Calculated properties

2H-AlAuO₂ was studied in PET-OMat-S (machine-learned potential), where its mean atomic volume equals 11.4 A^3/atom.
face-centered tetragonal indium metal (at 1 GPa) was studied in PET-OMat-S (machine-learned potential), where its mean atomic volume equals 26.8 A^3/atom. In experiments on In (I4/mmm) at ambient pressure, the volume is 26.14 Å³/atom (diffraction).
Within DFT-PBEsol, antifluorite sodium monoxide (at 7.5 GPa) is found to have a mean atomic volume of 12.5 A^3/atom. Measurements on Na2O (Fm-3m) at ambient pressure find a volume of 14.25 Å³/atom (diffraction).
Within PET-MAD-S 1.6 (machine-learned potential), HfGa2 in P6/mmm (remark: doubtful: it relaxed to a cell whose proportions differ from the given one's by over 8%) is found to have a mean atomic volume of 17.0 A^3/atom. In experiments on HfGa2 (I41/amd), the volume is 17.36 Å³/atom (diffraction).
Within DFT-PBE, metallic silver in Im3̄m, #229 is found to have a mean atomic volume of 18.0 A^3/atom. In the lab, Ag (Fm-3m) shows a volume of 17.06 Å³/atom (diffraction).
Within DFT (LDA), TiNi2Sn in Fm-3m (at 4 GPa) is found to have a mean atomic volume of 13.0 A^3/atom. Experimentally, TiNi2Sn (Fm-3m) at ambient pressure has a volume of 14.11 Å³/atom (diffraction).
Within DFT-PBEsol, N₄SbTaZr₂ in P6̄m2, #187 is found to have a mean atomic volume of 12.5 A^3/atom.
Within DFT-r2SCAN, AlB₂N₂P in I4̄m2, #119 is found to have a mean atomic volume of 9.4 A^3/atom.